Compound & Space group & Theory & Remark & Result & measured \\
\hline
Mo$_{10}$Ag$_6$O$_{33}$ & P-1 & HSEsol & it relaxed far from the starting structure & enthalpy of formation -1.59 eV per atom & - \\
magnesium chromite (MgCr$_2$O$_4$) & Fd-3m & PET-OMATPES (a learned potential that was trained on r²SCAN), at its own relaxed structure and not DFT's & - & V/N 10.4 Å^3/atom & volume 10.32 Å³/atom (293 K, diffraction) \\
alpha-lithium zinc orthophosphate & - & revPBE+D3 & - & length of lattice vector a 17.325 Å; unit cell dimension b 9.734 Å; unit-cell parameter c 16.975 Å; ∠(a, c) 111.37 deg & - \\
tetragonal spinel manganomanganic oxide & - & vdW-DF-cx & in its own antiferromagnetic order & net magnetic moment μ 0.00 μB/atom & saturation moment per atom 0.264 μB (body-centred tetragonal) \\